orthorhombic GaTeCl (Pnnm), two-dimensional crystal, 2 layers
functional: GLLB-SC
calculated min. direct gap: 3.447 eV

SiO2 (Pna21), (010) surface, 10.7 Å film
functional: PBE
calculated min. direct gap: 3.735 eV
experimental value: bulk SiO2 (P42/mnm): optical gap 8.75 eV (single crystal, 290 K, optical absorption threshold)

B1 lithium chloride
functional: PBE
calculated min. direct gap: 6.526 eV
experimental value: band gap 9.4 eV (rock salt, mostly low-temperature values)

triclinic triarsenic acid (P$\bar{1}$), two-dimensional crystal, 1 layer
functional: HSE06@PBE
calculated min. direct gap: 5.274 eV

2H-SiC (P63mc), (11-20) surface, 4.6 Å film, hydrogen-capped
functional: WC
calculated min. direct gap: 3.625 eV
experimental value: bulk SiC (cubic, F-43m): smallest direct gap 6.0 eV (300 K)

rhombohedral AlGaMgO$_4$ (R3m), (11$\bar{2}$0) surface plane, 4.8 Å film
functional: HSEsol
calculated min. direct gap: 4.297 eV

cubic boron nitride (F$\bar{4}$3m), (110) surface plane, 9.0 Å film
functional: HSE06@PBE
calculated min. direct gap: 4.241 eV
experimental value: BN (hexagonal (h-BN), P63/mmc): smallest direct gap 6.4 eV (film, 300 K, photocurrent spectroscopy)

Cd2ZnSSe2 (I-4m2)
functional: r²SCAN
calculated min. direct gap: 1.325 eV